Computed values

ordered Mg0.5Zn0.5O [No. 187], (10-10) biaxial strain, ε∥ = -1.5%, ε⊥ = 0 / HSE06@PBE / calculated smallest direct gap 3.956 eV [observed: Mg0.5Zn0.5O (alloy, P63mc): band gap 4.5 eV (film)]
TiTa5Ru6 [P2/m], at 3 GPa / r2SCAN meta-GGA / longest distance from Ta to its first shell of neighbours 2.922 Å / change in volume -1.105 %
SnSi2O6 [No. 5], ε_[100] = -0.5%, uniaxial / MACE-MPA-0 (machine-learned potential) / volume 14.9 Å³ per atom
Cd2PbSe3 [I-4m2] / PET-OMAD-S (machine-learned potential) / formation energy -0.45 eV per atom
Mo6PtAl [No. 200] / LAK / density of states within about 0.2 eV of the Fermi level 0.485 states/eV per atom
Al3RhN [Pm-3m] / DFT (PBE) / volume 12.4 Å³ per atom
NaClF2 [No. 166] / PBEsol+D3 / formation energy -1.62 eV per atom
manganese ditelluride [No. 205] / DFT (PBEsol) / density of states within about 0.4 eV of the Fermi level 0.867 states/eV per atom / spin polarisation near the Fermi level -78.69 % / largest spin moment on one atom 1.179 μB [observed: ordered moment 4.28 μB (for Mn, at 4 K)]
α-cesium lead chloride / PBE+D3 / volume 36.5 Å³ per atom [observed: volume 35.22 Å³/atom (diffraction)]
ordered Ga0.5Al0.5N [No. 160] / PET-OMAD-S+D3(BJ) (machine-learned potential) (remark: without LO-TO splitting) / highest zone-center phonon frequency 716 cm⁻¹
ordered InAs0.5P0.5 [No. 115] / rSCAN / volume 26.9 Å³ per atom
GaBSb2 [P-6m2] / rev-vdW-DF2 / formation energy 0.78 eV per atom
ordered Hf0.75Ti0.25N [No. 11], under biaxial strain of +1.2% in the (100) plane / PET-OMat-S (machine-learned potential) / volume 11.4 Å³ per atom
Co7AuIn4 [No. 10] / DFT-LDA / net magnetic moment 0.56 μB per atom
D022 niobium trialuminide / DFT (PBE) / resistivity times mean free path, ρλ (along c) 59.30 10⁻¹⁶ Ω m²
SiTa [No. 119] / DFT (PBEsol) / density of states within about 0.2 eV of the Fermi level 0.514 states/eV per atom / mean Fermi velocity 6.224 10⁵ m/s
ordered Zr0.125Ti0.875N [No. 12], under biaxial strain of +0.5% in the (001) plane / DFT (PBEsol) / calculated band gap 0.00 eV
copper(I) fluoride [No. 186] / PBE+D3(BJ) / volume 11.5 Å³ per atom
Sr2BiTaO6 [No. 123] / MACE-MPA-0 (machine-learned potential) / volume 15.6 Å³ per atom
BaSr2Nb3O9 [No. 164] / r2SCAN meta-GGA / density of states within about 0.4 eV of the Fermi level 0.246 states/eV per atom
Pb6PAs3 [R-3m] / PET-MAD-S 1.6 (machine-learned potential) / volume 33.2 Å³ per atom
MoSSe [No. 164], under biaxial strain of -1.5% in the (0001) plane / MACE-MPA-0+D3(BJ) (machine-learned potential) / volume 18.6 Å³ per atom
Mn5FeSn2 [Amm2], at 15 GPa / r2SCAN meta-GGA / largest spin moment on one atom 1.980 μB
PtSn4 [No. 68], under biaxial strain of -1% in the (001) plane / MACE-MPA-0 (machine-learned potential) / energy relative to the unstrained cell 1.614 meV/atom / mean in-plane stress, positive in tension -1.072 GPa
zinc-blende MgSe [F-43m] / DFT (PBE) (remark: doubtful; without LO-TO splitting) / highest zone-center phonon frequency 262 cm⁻¹
Sn3SiO8 [R-3], +2.4% biaxial strain in the (0001) plane, other dimensions held / mBJ / mean electron effective mass 0.22 electron masses
InGaSeTe [Fmmm] / optB86b-vdW / calculated band gap 0.00 eV
ZrGe2O6 [No. 21] / MACE-MPA-0 (machine-learned potential) (remark: without LO-TO splitting) / highest zone-center phonon frequency 871 cm⁻¹
Ga3SbN4 [P3m1] / r2SCAN+SOC / density of states at the Fermi level 0.375 states/eV per atom
Sr2HfNbO6 [No. 123] / MACE-MPA-0 (machine-learned potential) (remark: without LO-TO splitting) / highest zone-center phonon frequency 689 cm⁻¹
ordered Sn0.25Si0.75O2 [No. 65], ε_[100] = +1.2%, uniaxial / rigid-ion Morse (force field) / volume 9.2 Å³ per atom
ordered RuGe0.75Sn0.25 [No. 146] / DFT (PBEsol) / volume 14.8 Å³ per atom